trigonal ordered LiTa0.5Nb0.5NCl in P3m1, 2 + 2 superlattice by DFT-PBEsol → calculated density 6.051 g/cm3, average nearest-neighbor distance 2.226 Å, cell parameter a 3.049 Å, cell length c 26.35 Å, average bond length from Nb to its 6 closest atoms 2.355 Å, average bond length from Ta to its 6 closest atoms 2.358 Å
HfSe2, sheet, two layers, turned 180°, Se over Se by optB86b-vdW → ionization potential (IP) 6.27 eV
bcc Ta by PET-MAD-S 1.6 (machine-learned potential) → average volume per atom 18.1 Å³/atom; vs measured: volume 18.06 Å³/atom (diffraction)
GeBi2SeTe3, 2D form by LAK (remark: doubtful) → ionization potential (IP) 4.59 eV
wurtzite AlAs by GLLB-SC (remark: doubtful) → conduction-band effective mass 0.32 mₑ; vs measured: AlAs (F-43m): electron mass 0.71 m_e (density-of-states, X minimum)
monoclinic MnFeCoNi2 in Pm, 1 + 1 superlattice by DFT (LDA) (remark: doubtful: it includes the strain energy of another functional's geometry) → formation energy 0.18 eV atom⁻¹
ordered In0.5Ga0.5O, 2D form, two layers, parallel, O over O by PBE+D3(BJ) → cell parameter a 3.250 Å, average nearest-neighbor distance 2.038 Å, vertical height h between the lowest and highest atoms 11.64 Å, center-to-center interlayer distance 7.405 Å
tetragonal GaBIn2P4 in P-4m2, 1 + 1 superlattice by GFN1-xTB (tight binding) → average volume per atom 21.4 Å³/atom
tetragonal CoNiSi2Ge2 in P4mm, 1 + 1 superlattice by DFT-PBE → electronic density of states near the Fermi level (within about 0.4 eV) 0.263 states/eV per atom
NiPd in P4/nmm, 2 + 2 superlattice by DFT-PBEsol → formation energy 0.02 eV atom⁻¹
monoclinic Ga4N2AsP in Pm, 1 + 1 superlattice by DFT-PBEsol → average volume per atom 15.8 Å³/atom
trigonal ordered In0.5Ga0.5Sb in P3m1, 2 + 2 superlattice by PET-MAD-S 1.6 (machine-learned potential) → formation energy -0.20 eV atom⁻¹
tetragonal Li2Cu2TiS4 in I-42m, 1 + 1 superlattice by DFT-PBE → average volume per atom 18.6 Å³/atom
BaFCl in P4/nmm by revPBE → average volume per atom 25.3 Å³/atom; vs measured: volume 23.56 Å³/atom (diffraction)
orthorhombic ordered GaSb0.5As0.5 in Pmn21, 2 + 2 superlattice by PET-OMAD-S (machine-learned potential) → average volume per atom 25.5 Å³/atom
B2CTe, 2D form by DFT (LDA) (remark: doubtful: it includes the strain energy of another functional's geometry) → formation energy 0.81 eV atom⁻¹
PbSe, sheet, two layers, parallel, Pb over Se by rev-vdW-DF2 → cell parameter a 4.032 Å, average nearest-neighbor distance 2.814 Å, vertical height h between the lowest and highest atoms 6.902 Å, center-to-center interlayer distance 5.322 Å
GaS, 2D form, two layers, turned 180°, S over Ga by PBE+D3 → ionization potential (IP) 5.78 eV
cubic CsInCl3 in Fm-3m by PET-OMAD-S (machine-learned potential) → average volume per atom 32.2 Å³/atom
SbGaSe2Te, 2D form by MS2 (remark: doubtful) → ionization potential (IP) 4.48 eV
trigonal HfMoCN in P-3m1, 2 + 2 superlattice by DFT-PBE → electronic density of states near the Fermi level (within about 0.4 eV) 0.573 states/eV per atom, G_VRH 139.7 GPa, E_Hill 356.6 GPa, second-order elastic constant C11 414.9 GPa, second-order elastic constant C12 109.6 GPa, second-order elastic constant C13 221.9 GPa
Nb2S2TeSe in R3m, 2 + 2 superlattice by rev-vdW-DF2 → formation energy -0.95 eV atom⁻¹
MoTe2, sheet by DFT (LDA) → electron affinity 3.91 eV
trigonal ordered SnS0.5Se0.5 in P3m1 by DFT-PBEsol → calculated density 5.495 g/cm3, average nearest-neighbor distance 2.761 Å, cell parameter a 3.958 Å, cell length c 7.762 Å, average bond length from Sn to its 6 closest atoms 3.013 Å
3R-MoSSe by DFT (LDA) (remark: doubtful: it includes the strain energy of another functional's geometry) → formation energy -0.90 eV atom⁻¹
tetragonal BaSrZrSnO6 in P4mm, 1 + 1 superlattice by MACE-MPA-0+D3(BJ) (machine-learned potential) → G_VRH 84.72 GPa, E_Hill 213.0 GPa, largest normal-mode wavenumber at the simulation cell's Brillouin-zone center 735.8 cm^-1, Poisson's ratio (Hill) 0.257, polycrystalline longitudinal sound velocity 6.512 km s⁻¹, transverse elastic wave velocity in the polycrystal 3.723 km s⁻¹
tetragonal La4BiSbO4 in P4/nmm, 2 + 2 superlattice by MACE-MPA-0 (machine-learned potential) → bulk modulus B 70 GPa
orthorhombic AlGaNAs in Pmm2 by SCAN (remark: doubtful: it includes the strain energy of another functional's geometry) → formation energy -0.45 eV atom⁻¹
monoclinic AlGaO3 in Cm, 2 + 2 superlattice by DFT-PBEsol → average volume per atom 13.8 Å³/atom
monoclinic ordered HfSTe0.5Se0.5 in P2/m, 2 + 2 superlattice by rev-vdW-DF2 → average volume per atom 25.2 Å³/atom
PtSSe, 2D form, two layers, parallel, S over S by DFT-PBE (remark: doubtful) → electron affinity 4.24 eV
2H-CuAlO2 in P63/mmc by DFT (LDA) → conduction-band effective mass 0.66 mₑ